DFT results

P3O4F5 (Cm); r2SCAN+D4; density: 2.20 g/cm3; energy above the convex hull of competing phases: 43 meV per atom
CoGeAsO6 (P42nm), nonmagnetic calculation; DFT (PBE); density: 5.93 g/cm3; energy of cohesion: 4.61 eV/atom
silver(II) fluoride (C2/c); DFT (r2SCAN); magnetic moment: 0.00 μB/atom
Fe3Ge (Pm-3m); DFT (r2SCAN); magnetic moment: 1.95 μB/atom [lab value: net moment 1.65 μB/atom (by magnetisation measurements)]
CoPt5P (P4/mmm); DFT (r2SCAN); E_form: -0.19 eV/atom
ScTiSi2 (Amm2); DFT (r2SCAN); atomic volume: 16.4 A^3/atom
V2SiO4 (Fd-3m); DFT (r2SCAN); magnetic moment: 0.00 μB/atom
ZnCoO2 (P3m1); r2SCAN+rVV10; magnetic moment: 0.00 μB/atom
TiCrP (P-62m); DFT (r2SCAN); rigidity modulus: 133 GPa; Young's modulus E: 329 GPa
Li5PCl2 (R-3m); hybrid DFT (HSE06); calculated minimum direct band gap: 1.49 eV
TmMg4Ir5 (P4/m); DFT (r2SCAN); E_form: -0.47 eV/atom
cesium magnesium bromide (Pm-3m); HSE06 under pressure (with r2SCAN+rVV10's cells and pressures); derivative of the HSE06 energy gap with respect to ln V: -4.00 eV; HSE06 minimum direct gap deformation potential dE_g^dir/d ln V: -4.02 eV
PbHfO3 (R-3c); DFT (PBE); E_form: -2.50 eV/atom
MgCoAl2 (Cmcm); DFT (PBE); density: 3.61 g/cm3; energy above the convex hull of competing phases: 104 meV per atom; energy of cohesion: 3.60 eV/atom; total DOS at the Fermi energy: 0.53 per eV per atom
LiBeAl2 (Cmcm); DFT (r2SCAN); density: 1.93 g/cm3; energy of cohesion: 3.17 eV/atom; total DOS at the Fermi energy: 0.28 per eV per atom
BeHfN2 (P3m1); r2SCAN+rVV10; E_form: -1.50 eV/atom
KSi2BO6 (P1); DFT (PBEsol); atomic volume: 12.5 A^3/atom [lab value: KSi2BO6 (P212121): volume 12.23 Å³/atom (diffraction)]
SbSF (P21); r2SCAN+D4; magnetic moment: 0.00 μB/atom
KAs4O6I (P6/mmm); DFT (PBE); density: 3.90 g/cm3; energy above the convex hull of competing phases: -28 meV per atom; energy of cohesion: 4.01 eV/atom
Ni7O8 (Fm-3m); hybrid DFT (HSE06); atomic volume: 9.5 A^3/atom
potassium chromite (Fd-3m); r2SCAN+U; highest magnetic moment on any atom: 2.57 Bohr magnetons; magnetization: 0.73 T; energy by which FM order is favored over the best competing order: 8 meV per magnetic atom
Ti4Ta2Ni7 (R-3m); DFT (r2SCAN); E_form: -0.34 eV/atom
ThAu2Si2 (I4/mmm), no spin; DFT (PBE); rigidity modulus: 47 GPa; Young's modulus E: 125 GPa
Sr2MnO3Cl (P4/nmm); DFT (r2SCAN); density: 4.74 g/cm3; energy of cohesion: 5.12 eV/atom; total DOS at the Fermi energy: 0.14 per eV per atom